CaH(NH2) [Pnma] / r2SCAN / volume 10.9 Å³ per atom
RbI (rubidium iodide) [No. 139] / PBE / volume 81.3 Å³ per atom [experiment: RbI (Fm-3m): volume = 49.21 Å³/atom (diffraction)]
TiBe$_2$CN [No. 164] / r2SCAN / volume 7.9 Å³ per atom
Sc6Be5Si7 [P-62m], no spin / r2SCAN / volume 15.3 Å³ per atom
Sr$_2$AgFeO$_5$ [No. 46] / r²SCAN+U / volume 14.5 Å³ per atom
LiMn$_2$TaO$_6$ [No. 146] / r2SCAN / volume 10.5 Å³ per atom
LiLaAg$_2$Sb$_2$ [No. 164] / PBE / volume 23.8 Å³ per atom
LiNiO$_2$ (lithium nickel oxide) [No. 141] / r2SCAN / volume 8.1 Å³ per atom
K2Ta3Re3Se6 [P-6] / r²SCAN+rVV10 / volume 22.9 Å³ per atom
AlSi [No. 216] / r2SCAN / volume 23.4 Å³ per atom
Li$_2$Th$_3$Sb$_2$O$_4$ [No. 166] / r2SCAN / volume 19.4 Å³ per atom
Ca4SbAsO [Pnma] / r²SCAN+rVV10 / volume 25.1 Å³ per atom
GeHCl3 [Pnma] / r²SCAN+rVV10 / volume 23.8 Å³ per atom
double perovskite Cs$_2$InSbBr$_6$ / r2SCAN / volume 39.8 Å³ per atom
Au$_2$CdIn$_2$Bi [No. 160] / r2SCAN / volume 24.9 Å³ per atom
Li$_3$Fe$_2$PdF$_{12}$ [No. 35] / r²SCAN+U / volume 11.1 Å³ per atom
GdBO$_3$ (gadolinium borate) [No. 62] / r²SCAN+rVV10 / volume 10.9 Å³ per atom [experiment: GdBO3 (P63/mmc): volume = 12.60 Å³/atom (diffraction)]
Rb$_2$CrH$_5$ [No. 123] / r2SCAN / volume 18.1 Å³ per atom
NpPt2Ge2 [P4/nmm] / r2SCAN / volume 18.8 Å³ per atom
LuNi$_2$O$_4$ [No. 88] / r2SCAN / volume 10.2 Å³ per atom
MnThO [P21/m], no spin / r²SCAN+rVV10 / volume 17.1 Å³ per atom
La3LuZn3Ta2O14 [P321] / HSE06 / volume 14.7 Å³ per atom
NaF (sodium fluoride) [No. 65] / r2SCAN / volume 12.7 Å³ per atom [experiment: NaF (Fm-3m): volume = 12.44 Å³/atom (303 K, diffraction)]
Tl$_2$TeBr$_6$ [No. 225] / r²SCAN+rVV10 / volume 32.5 Å³ per atom [experiment: Tl2TeBr6 (P4/mnc): volume = 33.10 Å³/atom (diffraction)]